* Ti₂VIn intermetallic [P4/mmm]: r2SCAN meta-GGA Ti 3d PDOS at E_F (states/eV/Ti atom) 0.79, V 3d PDOS at E_F (states/eV/V atom) 0.82, In 5s PDOS at E_F (states/eV/In atom) 0.006, In 5p PDOS at E_F (states/eV/In atom) 0.18
* rubidium hafnium fluoride RbHfF₅ [Cmce]: r2SCAN meta-GGA per-atom electron population of the occupied Rb(4p) states 6.0, centroid of the occupied Rb 4p PDOS (E_VBM = 0) -6.61 eV, per-atom electron population of the occupied Hf(5d) states 1.4, centroid of the occupied Hf 5d PDOS (E_VBM = 0) -2.79 eV, per-atom electron population of the occupied F(2p) states 5.6, centroid of the occupied F 2p PDOS (E_VBM = 0) -1.45 eV
* CoPt12Sn3 [P4/mmm]: r2SCAN meta-GGA shear elastic modulus 70.0 GPa, Young modulus 190 GPa, ν 0.36, theoretical density 18 g/cm³, B 226 GPa, A_U 0.10
* Sc3AsTe2 [C2/m]: r2SCAN meta-GGA average net Bader charge per Sc atom 1.58 e, average net Bader charge per As atom -1.97 e, average net Bader charge per Te atom -1.38 e
* NaLaNb2O7 [I-4m2]: r2SCAN meta-GGA m*_DOS (electrons) 1.5 m_e, N_C (300 K) 4.5e+19 per cm³, energy separation to the next conduction band 0.03 eV, effective mass of a hole (m*_h) 3.1 m_e, DOS effective mass m*_DOS (holes) 6.0 m_e, effective DOS N_v (T = 300 K) 3.7e+20 per cm³
* Ca₆Ni₂Ag intermetallic [Immm]: r2SCAN meta-GGA plasma frequency 2.44 eV, v_F,rms 3.11 ×10⁵ m/s, bulk resistivity × electron mean free path 27.4 ×10⁻¹⁶ Ω m², smallest intraband plasma frequency 2.42 eV, Drude plasma energy (maximum over directions) 2.45 eV, ρλ product along the best axis 26.6 ×10⁻¹⁶ Ω m²
* TiTaWMo intermetallic [F-43m]: r2SCAN meta-GGA bulk elastic modulus 218 GPa
* Ir2VAl [P4/mmm]: r2SCAN meta-GGA logarithmic derivative of the magnetic moment with respect to volume 3.68, B 261 GPa
* manganese gallium carbide Mn₃GaC [Pm-3m]: r2SCAN meta-GGA volume per atom 12.6 Å³/atom; vs experimental value: volume = 11.83 Å³/atom (diffraction)
* YScPdAg intermetallic [P4mm]: r2SCAN meta-GGA reflectance at 450 nm 29 %, reflectance at 550 nm 45 %, reflectance at 633 nm 54 %, reflectance at 650 nm 54 %
* yttrium chromium tungsten oxide YCrW₂O₈ [P2/c]: r2SCAN+U local magnetic moment on Cr 2.56 μB, local magnetic moment on W 0.41 μB
* Co₂Ir intermetallic [Immm]: r2SCAN meta-GGA per-atom electron population of the occupied Co(3d) states 7.7, band center ε_3d − E_F of occupied Co states -2.98 eV, per-atom electron population of the occupied Ir(5d) states 8.1, band center ε_5d − E_F of occupied Ir states -3.53 eV
* sodium protactinium molybdenum oxide Na₂PaMoO₆ [C2/m]: r2SCAN meta-GGA absolute value of the nuclear quadrupole coupling constant of molybdenum 1.27 MHz, position of the highest-frequency peak in the molybdenum NQR spectrum 0.359 MHz
* α-Li₃Sb: GW (G0W0@r2SCAN) calculated energy gap 1.48 eV; vs experimental value: band gap = 1.0 eV (hexagonal, n-type photocathode)
* Ge₂SiSe₆ [C2/c]: r2SCAN+rVV10 energy offset between the first and second valence bands 0.22 eV
* palladium telluride PdTe [R-3m]: HSE06 hybrid DFT calculated energy gap 0.00 eV; vs experimental value: PdTe (P63/mmc): band gap = 0 eV (a metal, no gap)